Computed values

When GeSiN2O (Cc) (+3% biaxial strain in the (001) plane, other dimensions held) is calculated with GGA-PBE, the electron band mass is 0.40 m0.
When Ca$_3$La$_3$Sn$_2$ (Pmmm) is calculated with optB88-vdW, the density of states N(E) averaged over approximately E$_F$ ± 0.2 eV is 0.974 states/eV per atom, the Voigt–Reuss–Hill shear modulus is 20.31 GPa and the aggregate Young's modulus Y (VRH) is 50.94 GPa.
When Li2NbAsO6 (R3) is calculated with GGA-PBE (remark: doubtful), the harmonic average of the effective mass of holes over crystal directions is 3.045 m0.
We ran GGA-PBE on As$_2$Ni$_2$Sr (I4/mmm) (-1.2% equibiaxial strain in (001)) and found that its a is 4.108 angstrom, its cell parameter along the c axis is 10.86 angstrom, its D$_{calc}$ is 6.431 g cm⁻³, its average nearest-neighbor distance is 2.553 angstrom, its minimum first-shell coordination distance d$_{min}$ of Ni is 2.370 angstrom and its maximum first-shell Ni–neighbour separation r$_{max}$ is 2.370 angstrom. As measured, unstrained As2Ni2Sr (ThCr2Si2-type tetragonal, I4/mmm) has a = 4.154, c = 10.29 Å (300 K).
When ScAlO3 (R3m) (+1% uniaxial strain along [11-20]) is calculated with PET-MAD-S 1.6 (machine-learned potential), the average volume per atom is 10.4 Å³ per atom. Experimentally, unstrained ScAlO3 (Pnma) has a volume of 9.30 Å³/atom (293 K, diffraction).
When wurtzite magnesium telluride (P6$_3$mc) (+4.5% equibiaxial strain in (10-10)) is calculated with GGA-PBEsol (remark: without LO-TO splitting), the highest Γ-point phonon frequency is 251 cm-1.
We ran GGA-PBE on Cu$_3$O$_{12}$Ti$_4$Y (Im-3) ([111] axis strained uniaxially by -0.8%) and found that its average volume per atom is 10.4 Å³ per atom.
When HfOS$_3$Zr (Imma) (36% unlike-species pairs, Imm2 ordering) is calculated with PW91 (remark: doubtful: it includes the strain energy of another functional's geometry), the energy relative to the Amm2 ordering is 26.65 meV/atom.
When Bi$_3$SbTe$_6$ (Pm) is calculated with r2SCAN+D3(BJ), the average volume per atom is 34.5 Å³ per atom.
When Al$_2$In$_2$Sr (Imm2) is calculated with LAK, the average volume per atom is 26.2 Å³ per atom.
We ran GGA-PBEsol on L10 PtNi (P4/mmm) and found that its average volume per atom is 12.7 Å³ per atom.
We ran GGA-PBEsol on Hf$_2$LaNaO$_6$ (Pmm2) and found that its D$_{calc}$ is 7.563 g cm⁻³, its average nearest-neighbor distance is 2.129 angstrom, its a is 4.043 angstrom, its lattice parameter b is 8.197 angstrom, its cell parameter along the c axis is 4.074 angstrom and its average La-site bond length (4 nearest neighbors) is 2.581 angstrom.